DFT results

* B1 scandium mononitride, lattice fixed to that of HfN: PBEsol electronic DOS in a window of about ±0.2 eV centered on the Fermi energy 0.026 states/eV per atom, shear modulus (VRH average) 157.3 GPa, VRH-averaged elastic modulus E 370.6 GPa, elastic stiffness coefficient c11 382.4 GPa, elastic stiffness coefficient c12 96.77 GPa, elastic stiffness coefficient c44 167.7 GPa
* tetragonal BeHg3O4 [I-42m, no. 121]: TPSS (remark: doubtful) electronic DOS in a window of about ±0.2 eV centered on the Fermi energy 0.086 states/eV per atom
* MnAuSb [P4/nmm]: LDA electronic DOS in a window of about ±0.4 eV centered on the Fermi energy 0.615 states/eV per atom, largest single-site spin moment (m_max) 2.783 Bohr magnetons [experiment: MnAuSb (F-43m): ordered moment 4.2 μB (for Mn)]
* orthorhombic Cd2SbNbAs4 [Pmm2, no. 25]: r2SCAN density 5.415 g/cm3, mean NN distance 2.566 Å, lattice parameter along the a axis 4.255 Å, b-axis lattice constant 8.827 Å, unit-cell parameter c 6.035 Å, mean Nb-site bond distance (CN = 4) 2.470 Å
* rhombohedral Li2TiMoO6 [R3, no. 146], +3% biaxial strain in (11-20), no Poisson relaxation: PET-OMAD-S+D3(BJ) (machine-learned potential) E_strain 14.63 meV atom⁻¹, average in-plane normal stress (+ tensile, − compressive) 7.351 GPa
* rhombohedral GdYPt2Pb2 [R3m, no. 160]: PET-OMat-S (machine-learned potential) elastic stiffness coefficient c44 18.30 GPa, Poisson's ratio ν_H in the Hill approximation 0.415, longitudinal sound velocity v_l (polycrystalline) 2.965 km s⁻¹, v_t (polycrystal) 1.131 km s⁻¹, θ_D^el 129.1 K
* magnesium diiodide (MgI2), freestanding sheet, -1.6% in-plane uniaxial strain perpendicular to the shortest lattice vector: PBE theoretical minimum direct band gap 4.104 eV
* SnGeO4, freestanding sheet, +0.8% uniaxial strain along the shortest lattice vector: PET-MAD-S 1.6 (machine-learned potential) (remark: without LO-TO splitting) top zone-centre optical mode 630 1/cm
* AuSn2Sb2 [C222], -2.25% uniaxial strain along [100]: PBEsol volume per atom 25.3 Å^3/atom
* hexagonal TaTiN2 [P-6, no. 174], biaxially strained by -1.5% in the (0001) plane: PBEsol volume per atom 10.4 Å^3/atom
* cubic SbRb3 [Fm-3m, no. 225], lattice fixed to that of SbK3: GW (G₀W₀@PBE) theoretical VBM–CBM gap 1.74 eV [experiment: unstrained SbRb3 (β, Fm-3m): band gap 1.0 eV]
* monoclinic Sb4O3S3 [C2, no. 5]: PBE+D3(BJ) volume per atom 21.6 Å^3/atom
* monoclinic ScAlN2 [C2/m, no. 12]: PBE (remark: doubtful: it includes the strain energy of another functional's geometry) heat of formation -1.51 eV per atom
* tetragonal Sc2AlN3 [I4/mmm, no. 139]: r2SCAN (remark: doubtful: it includes the strain energy of another functional's geometry) heat of formation -1.85 eV per atom
* cubic AgMgAuSn [F-43m, no. 216]: PET-MAD-S 1.6 (machine-learned potential) frequency of the lowest Γ-point optical mode (negative values denote imaginary frequencies) 46.88 1/cm
* tetragonal Mg2YTaO6 [P4/mmm, no. 123]: PBEsol effective mass of electrons 0.23 m₀
* hexagonal diamond Si [P63/mmc], +0.5% biaxial strain in the (10-10) plane: LDA (remark: doubtful: the gap is so narrow that the bands may be inverted) directionally averaged hole effective mass (harmonic mean) 0.266 m₀ [experiment: unstrained Si (phase not stated): hole mass 0.16 m_e (lowest hole mass)]
* cubic cesium hexachlorostannate(IV) (Cs2SnCl6) [Fm-3m, no. 225]: HSE06@PBE theoretical VBM–CBM gap 3.89 eV [experiment: optical gap 3.97 eV (cubic vacancy-ordered double perovskite, powder, UV-visible reflectance/absorption)]
* tetragonal Mn6PtNiN2 [P4/mmm, no. 123], biaxially strained by +2.4% in the (001) plane: LDA lattice parameter along the a axis 3.751 Å, unit-cell parameter c 7.237 Å, density 9.968 g/cm3, mean NN distance 1.993 Å, shortest bond length from N to its first coordination sphere 1.796 Å, maximum distance from N to its first-shell neighbors 1.876 Å
* rhombohedral Hf3Ti2N5 [R-3m, no. 166], -0.5% [11-20] uniaxial strain: MACE-MPA-0 (machine-learned potential) volume per atom 10.9 Å^3/atom
* Co7Pd3 [P3m1], +1% uniaxial strain along [1-100], other dimensions held: PBE magnetic moment 1.32 Bohr magnetons per atom
* cubic NiW2 [Fm-3m, no. 225]: MACE-MPA-0 (machine-learned potential) (remark: without LO-TO splitting) top zone-centre optical mode 177 1/cm
* rhombohedral Cd2GeSiO6 [R3, no. 146]: PBEsol frequency of the lowest Γ-point optical mode (negative values denote imaginary frequencies) 112.1 1/cm, average electronic part of the relative permittivity 4.454, zero-frequency electronic refractive index (directional average) 2.110, birefringence n_∥ − n_⊥ relative to the optic axis 0.055
* orthorhombic TiNbO4 [Cmmm, no. 65]: PBE lattice parameter along the a axis 6.682 Å, b-axis lattice constant 6.823 Å, unit-cell parameter c 2.984 Å, density 4.998 g/cm3, mean NN distance 2.003 Å